First-principles data

As1 O6 Pb1 Sb1 (No. 149) by DFT-PBE => volume 14.2 Å³ per atom
Nb1 O4 Ti1 (No. 119) by DFT-PBE => volume 12.6 Å³ per atom
rutile chromium(IV) oxide (No. 136) by DFT-PBEsol => volume 9.3 Å³ per atom; vs experiment: volume = 9.50 Å³/atom (diffraction)
Mn1 P2 Ru1 (No. 11) by PET-OMat-S (machine-learned potential) => volume 12.5 Å³ per atom
Mo1 O6 W1 (No. 26) by rev-vdW-DF2 => volume 12.7 Å³ per atom
HfZrSi2 (P21/c) by PET-OMat-S (machine-learned potential) => volume 17.4 Å³ per atom
SnSiO4 (Pmmm) by DFT-r2SCAN => volume 10.1 Å³ per atom
C2 N4 Nb1 Ta4 V1 (No. 156) by MACE-MPA-0 (machine-learned potential) => volume 10.7 Å³ per atom
wurtzite InSb (P63mc) by MACE-MPA-0 (machine-learned potential) => volume 36.1 Å³ per atom; vs experiment: InSb (F-43m): volume = 34.12 Å³/atom (diffraction)
Ag (elemental silver) by PET-OMat-S (machine-learned potential) => volume 17.9 Å³ per atom; vs experiment: volume = 17.05 Å³/atom (293 K, diffraction)
Ge1 Hf1 N8 Si4 (No. 6) by GFN1-xTB (tight binding) => volume 12.3 Å³ per atom
θ-aluminium oxide (No. 12) by PET-MAD-S 1.6 (machine-learned potential) => volume 9.4 Å³ per atom; vs experiment: volume = 9.37 Å³/atom (diffraction)
NbS2 (P63/mmc) by PBE+D3(BJ) => volume 18.1 Å³ per atom
Se4 Sn1 Ti1 (No. 10) by optB88-vdW => volume 25.2 Å³ per atom
cubic gallium(III) nitride by DFT (LDA) => volume 11.0 Å³ per atom; vs experiment: GaN (P63mc): volume = 11.52 Å³/atom (diffraction)
Bi1 Sb3 Se2 Te4 (No. 8) by DFT-PBE => volume 33.7 Å³ per atom
CaCl2 (calcium dichloride) (No. 225) by PET-MAD-S 1.6+D3(BJ) (machine-learned potential) => volume 24.6 Å³ per atom; vs experiment: CaCl2 (Pnnm): volume = 28.09 Å³/atom (diffraction)
Cd1 Mg1 O8 Sn2 Zn2 (No. 12) by DFT-PBEsol => volume 12.0 Å³ per atom
ZnTe (zinc telluride) by DFT (LDA) => volume 26.6 Å³ per atom; vs experiment: volume = 28.08 Å³/atom (diffraction)
Cu1 Pt1 S2 (No. 123) by SevenNet-l3i5 (machine-learned potential) => volume 15.9 Å³ per atom
Sc4InN5 (C2/m) by MACE-MPA-0+D3(BJ) (machine-learned potential) => volume 11.4 Å³ per atom
TiO2 (titania) (No. 137) by PET-MAD-S 1.6 (machine-learned potential) => volume 9.9 Å³ per atom; vs experiment: TiO2 (P42/mnm): volume = 10.39 Å³/atom (300 K, diffraction)
Hf2ZrTiO8 (I-4) by PET-MAD-S 1.6+D3(BJ) (machine-learned potential) => volume 10.9 Å³ per atom
C54 titanium digermanide (No. 70) by DFT-r2SCAN => volume 15.8 Å³ per atom; vs experiment: volume = 15.97 Å³/atom (diffraction)